How well do first-principles methods describe Cs2AgSbBr6 double perovskite (Fm-3m)?

Band gap. Calculations give 1.10 eV with DFT-r2SCAN, 0.84 eV with revPBE, 2.00 eV with DD-r2SCANH with spin-orbit coupling, 0.81 eV with DFT-PBE, 0.80 eV with PW91, 1.40 eV with HSEsol, 0.76 eV with AM05, 1.04 eV with r2SCAN+rVV10, 1.65 eV with GLLB-SC, 0.55 eV with DFT (LDA), 0.63 eV with DFT-PBEsol, 1.48 eV with DFT-HSE06, 1.02 eV with vdW-DF and 1.60 eV with HSE06@PBE. In the lab it is 1.64 eV (double perovskite, indirect).

Lattice constant a. Calculations give 11.23 Å with DFT-r2SCAN and 11.08 Å with DFT-PBEsol. Measurements give 11.158 Å (single crystal, single-crystal X-ray diffraction).